When Li$_{2}$MgGeSe$_{3}$S [P1, No. 1] is calculated with B3LYP, the volume per atom is 24.3 Å³/atom.
When Be$_{3}$ZnSe$_{4}$ [P$\bar{4}$3m, No. 215] is calculated with DFT (PBEsol), the volume per atom is 18.2 Å³/atom.
When RhGa$_{2}$ [I4/mcm, No. 140] is calculated with PET-OMAD-S (machine-learned potential), the volume per atom is 15.5 Å³/atom.
When MgPb2SnS4 [P2/m] (+1.2% uniaxial strain along [100]) is calculated with r2SCAN meta-GGA, the volume per atom is 24.0 Å³/atom.
When SrMg$_{2}$As$_{2}$O$_{8}$ [R$\bar{3}$, No. 148] is calculated with DFT (PBEsol), the volume per atom is 12.1 Å³/atom.
We ran PBE0 on ordered AlP$_{0.4}$As$_{0.4}$Sb$_{0.2}$ [R3m, No. 160] (at 6 GPa) and found that its volume per atom is 21.5 Å³/atom.
We ran MACE-MPA-0 (machine-learned potential) on ZrAuGaSn [P$\bar{1}$, No. 2] and found that its volume per atom is 19.7 Å³/atom.
We ran HISS on MgV$_{2}$Te$_{4}$ [C2/m, No. 12] and found that its volume per atom is 26.7 Å³/atom.
We ran PET-OMat-S (machine-learned potential) on YHf2B6 [P6/mmm] and found that its volume per atom is 10.6 Å³/atom.
We ran HSEsol on CdSnSe [P3m1, No. 156] and found that its volume per atom is 24.8 Å³/atom.
We ran optPBE-vdW on CmCo2 [Fd-3m] (remark: not the ground state) and found that its volume per atom is 15.3 Å³/atom.
We ran r²SCAN+rVV10 on InAlO3 [R3m] and found that its volume per atom is 10.8 Å³/atom.
We ran N12 on ZnGeN2 [I-42d] (-1% biaxial strain in the (001) plane) and found that its volume per atom is 11.1 Å³/atom. In experiments on unstrained ZnGeN2 (Pna21), the volume is 11.40 Å³/atom (diffraction).
When CaIn2PbI6 [R3] is calculated with DFT-LDA, the volume per atom is 40.8 Å³/atom.
When HfVSi$_{2}$O$_{7}$ [C2, No. 5] (at 4.5 GPa) is calculated with DFT (PBEsol), the volume per atom is 11.2 Å³/atom.
When SrLaIr [Cmcm, No. 63] is calculated with HSE06 hybrid DFT, the volume per atom is 33.2 Å³/atom.
We ran DFT-LDA on PdSbAs [Pmn2$_{1}$, No. 31] and found that its volume per atom is 20.5 Å³/atom.
We ran DFT (PBEsol) on BaHfBi$_{2}$O$_{8}$ [C2/m, No. 12] and found that its volume per atom is 15.8 Å³/atom.
We ran r2SCAN meta-GGA on NaAlSe$_{2}$ [C2, No. 5] and found that its volume per atom is 36.9 Å³/atom. In the lab, NaAlSe2 (C2/c) shows a volume of 24.88 Å³/atom (diffraction).
We ran HISS on Nb$_{3}$In [Pm$\bar{3}$n, No. 223] and found that its volume per atom is 18.4 Å³/atom. In experiments on it, the volume is 18.64 Å³/atom (diffraction).
When Ca3SbBrCl2 [P4/mmm] is calculated with PET-OMAD-S (machine-learned potential), the volume per atom is 29.8 Å³/atom.
When NiAs-type magnesium telluride is calculated with AM05, the volume per atom is 25.9 Å³/atom. Measurements on MgTe (P63mc) find a volume of 32.42 Å³/atom (diffraction).
When AlSeAt [C2/m, No. 12] is calculated with HSE06+D3(BJ), the volume per atom is 31.0 Å³/atom.
We ran PET-OMat-S (machine-learned potential) on Pd$_{2}$CuSn [P4/mmm, No. 123] and found that its volume per atom is 15.8 Å³/atom.